Within linear response in r2SCAN, AlN3Ti4 MAX phase is found to have an electron-phonon coupling λ of 0.12.
rhombohedral Bi2CsTe6Y7 [No. 166] was studied in r2SCAN+rVV10, where its energy of formation equals -1.48 eV/atom.
Within HSE06, cubic Au2S [No. 224] is found to have a calculated least direct gap of 2.81 eV.
Within HSE06, tetragonal O4Ra2Zr [No. 139] is found to have a volume of 17.7 Å³/atom.
Within PBEsol, the (010) surface of MgPtBe2 [Cmcm] is found to have a work function of 3.53 eV.
Within r2SCAN, Co2OsGe4 [I41/a] is found to have a shear modulus of 94 GPa and a Young's modulus of 240 GPa.
YZnPO [P4/nmm] (bands: hse06, direction: fastest, kelvin: 600, field: 100, length: 50) was studied in ensemble Monte Carlo (on r2SCAN's valleys corrected by HSE06), where its electron mobility along the field by Monte Carlo at 600 K equals 42 cm²/(V s).
Within r2SCAN+DMFT at 600 K, paramagnetic, high-pressure orthorhombic O2W (double counting: following, kelvin: 600) is found to have a paramagnet's largest lasting local moment along one axis by DMFT of 0.04 μB and a largest instantaneous local moment along one axis by DMFT of 1.51 μB.
orthorhombic O4PbSr2 [No. 55] was studied in r2SCAN, where its volume equals 15.7 Å³/atom. In the lab, it shows a volume of 15.47 Å³/atom (diffraction).
Within r2SCAN+U, monoclinic AgCu2O12Sr2V3 [No. 15] is found to have a bulk modulus of 79 GPa.
tetragonal Ag2F8Mg [No. 124] was studied in HSE06, where its birefringence at 193 nm on HSE06's bands equals 0.082 and its refractive index at 193 nm on HSE06's bands equals 1.15.
monoclinic DyO6Sr2Ta [No. 14] (temperature: 300) was studied in Boltzmann equation in r2SCAN, where its mean lattice thermal conductivity at 300 K by the Boltzmann equation in r2SCAN equals 3.11 W/(m K), its lattice thermal conductivity in its worst direction at 300 K by the Boltzmann equation in r2SCAN equals 2.94 W/(m K), its ratio of the best direction's lattice thermal conductivity to the worst's at 300 K by the Boltzmann equation in r2SCAN equals 1.09, its mean width of the phonons, as a share of their frequency, in r2SCAN at 300 K equals 3.2 % and its share of the lattice thermal conductivity that is tunnelling between modes in r2SCAN at 300 K equals 16 %.
Within r2SCAN, tetragonal MnN2Si [No. 92] (remark: without scattering by spins) is found to have a lattice thermal conductivity along a at 300 K by the Boltzmann equation in r2SCAN of 16.33 W/(m K), a lattice thermal conductivity along b at 300 K by the Boltzmann equation in r2SCAN of 16.33 W/(m K), a lattice thermal conductivity along c at 300 K by the Boltzmann equation in r2SCAN of 20.24 W/(m K), a mean lattice thermal conductivity with one isotope of each element at 300 K by the Boltzmann equation in r2SCAN of 17.66 W/(m K) and a lattice thermal conductivity in its best direction at 300 K by the Boltzmann equation in r2SCAN of 20.24 W/(m K).
Within r2SCAN+U, rhombohedral Ba3NiO4 [No. 148] is found to have a shear modulus of 34 GPa and a Young's modulus of 90 GPa.
Within HSE06, monoclinic O6Pd2Ti [No. 12] is found to have a calculated band gap of 2.44 eV.
Within r2SCAN+rVV10, rhombohedral B4F34GeMg3Sb4 [No. 148] is found to have a density of 3.82 g/cm³, an energy above competing phases of 14 meV/atom and a cohesive energy of 4.65 eV/atom.
Within PBEsol, monoclinic Ir5Li3NiZn (201) [No. 8] (no spin) is found to have a surface energy of 1.63 J/m2.
Within r2SCAN+U, FePt2SbO8 [Cmmm] is found to have a density of 8.75 g/cm³ and an energy above competing phases of 18 meV/atom.
tetragonal Al3Co2Mn [No. 123] was studied in r2SCAN, where its density equals 5.84 g/cm³, its energy above competing phases equals 15 meV/atom, its cohesive energy equals 4.36 eV/atom and its states at Fermi level equals 0.30 per eV per atom.
Within r2SCAN, BaSr2Al2Ge2 [Immm] is found to have an energy of formation of -0.59 eV/atom.
Within r2SCAN, corundum-type O3Ti2 is found to have a shear modulus of 97 GPa and a Young's modulus of 255 GPa. In experiments on it, the shear modulus is 93.92 GPa (α-Al2O3 type, 300 K, Hill average of single-crystal constants, ultrasonic pulse).
Within r2SCAN, orthorhombic O3SrV [No. 20] is found to have an energy of formation of -2.98 eV/atom.
The (0001) surface of Lu2In2Te3Se [R3m] was studied in r2SCAN (remark: may be polar), where its surface energy equals 0.38 J/m2.
monoclinic Fe2Se3V (10-1) [No. 11] was studied in r2SCAN+rVV10, where its surface energy equals 0.17 J/m2.